RbBF4 (space group Cmcm); GGA-PBEsol; elastic Debye temperature θ_D: 184.7 K
PbFI, ultrathin sheet, both in-plane lattice constants changed by -0.75%; SevenNet-l3i5 (machine-learned potential); lowest q = 0 optical phonon frequency ν_opt (minus sign if imaginary): 37.95 1/cm
orthorhombic Ir3CuAl12 (space group Pmm2, no. 25), 5 GPa; GGA-PBE; D(E) averaged from about 0.4 eV below to about 0.4 eV above E_F: 0.253 states/eV per atom
trigonal Te (space group P3121), -1% biaxial strain in the (0001) plane; r²SCAN; V/N: 35.5 Å³ per atom; vs measured: unstrained Te (P3221): volume = 33.77 Å³/atom (diffraction)
orthorhombic ordered In0.5Ga0.25Al0.25Sb (space group Fmm2, no. 42); PET-OMat-S (machine-learned potential); enthalpy of formation: -0.12 eV atom⁻¹
trigonal BiNb2SbS4 (space group P-3m1, no. 164); GGA-PBE; D(E) averaged from about 0.2 eV below to about 0.2 eV above E_F: 0.244 states/eV per atom
CaF2-type cobalt disilicide, -1.2% equibiaxial strain in (001); GGA-PBE (remark: without LO-TO splitting); highest-frequency Γ mode without LO–TO splitting: 339 1/cm
tetragonal GeSi11 (space group P-4m2, no. 115), +2.4% equibiaxial strain in (001); Tersoff (force field); strain energy: 9.953 meV atom⁻¹; direction-averaged in-plane stress σ_ip (positive for tension): 3.229 GPa
H2TaNbO6 (space group R3); PBE+U; conduction-band effective mass: 0.68 mₑ
SrPb3 (space group Pm-3m), +2% biaxial strain in the (111) plane; GGA-PBEsol; D(E) averaged from about 0.2 eV below to about 0.2 eV above E_F: 0.347 states/eV per atom; strain energy: 5.651 meV atom⁻¹; direction-averaged in-plane stress σ_ip (positive for tension): 1.470 GPa
trigonal TiMoS2Se2 (space group P3m1, no. 156); PBE+D3(BJ); enthalpy of formation: -0.97 eV atom⁻¹
trigonal Cu2CoAl (space group P3m1, no. 156); revTPSS (remark: doubtful); largest single-site spin moment (m_max): 0.046 μ_B